PBE+D3(BJ) predicts that Ga2In2SSe3 (P3m1) has a theoretical lowest direct band-gap energy E_dir of 0.439 eV.

DFT-PBE predicts that LuO7ScSi2 (C2) (+0.8% isotropic strain within the (010) plane) has a theoretical lowest direct band-gap energy E_dir of 4.744 eV.

HSE06@PBE predicts that Hf3Se8Zr (P2/m) ((100) biaxial strain, ε∥ = +1.5%, ε⊥ = 0) has a theoretical lowest direct band-gap energy E_dir of 1.228 eV.

GW (G0W0 from PBEsol) predicts that SrHfO3 (P4mm) has a theoretical lowest direct band-gap energy E_dir of 5.885 eV. In experiments on SrHfO3 (Pnma), the band gap is 6.1 eV (film, spectroscopic ellipsometry).

HSE06@PBE predicts that InAlO3 (R32) (+3% uniaxial strain along [1-100]) has a theoretical lowest direct band-gap energy E_dir of 4.288 eV.

r2SCAN+rVV10 gives CdSb4Te7 (P-3m1) (with the lattice vectors of GeSb4Te7) a theoretical lowest direct band-gap energy E_dir of 0.373 eV.

HSE03 predicts that a two-dimensional crystal of MoSe4W has a theoretical lowest direct band-gap energy E_dir of 1.921 eV.

TPSS predicts that Al2Ga3N5 (I-4m2) has a theoretical lowest direct band-gap energy E_dir of 2.434 eV. Measurements on Al0.4Ga0.6N (alloy, wurtzite, P63mc) find a band gap of 4.22 eV (film, 295 K, optical transmission).

PBE0@PBE predicts that CdZnTe2 (P3m1) has a theoretical lowest direct band-gap energy E_dir of 2.274 eV.

DFT-PBE predicts that Sr2ZrTiO6 (I4/m) has a theoretical lowest direct band-gap energy E_dir of 2.648 eV.

GW (G0W0 from PBE) predicts that CdF3Li (Pm-3m) has a theoretical lowest direct band-gap energy E_dir of 7.220 eV.

HSE06@PBE gives Mo2S2SeTe (P3m1) ((0001) biaxial strain, ε∥ = +3%, ε⊥ = 0) a theoretical lowest direct band-gap energy E_dir of 1.500 eV.

MS2 predicts that Br4TlY (Cmmm) (+2.25% [001] uniaxial strain, lateral dimensions fixed) has a theoretical lowest direct band-gap energy E_dir of 3.299 eV.

DFT-PBEsol predicts that Al5As4Sb (R3m) has a theoretical lowest direct band-gap energy E_dir of 0.605 eV.

vdW-DF-cx predicts that β-NNbO has a theoretical lowest direct band-gap energy E_dir of 1.756 eV. Measurements on NNbO (P21/c) find a band gap of 2.1 eV (film).

HSE06@PBE gives high quartz (silica) a theoretical lowest direct band-gap energy E_dir of 7.645 eV. In the lab, SiO2 (P42/mnm) shows an optical gap of 8.75 eV (single crystal, 290 K, optical absorption threshold).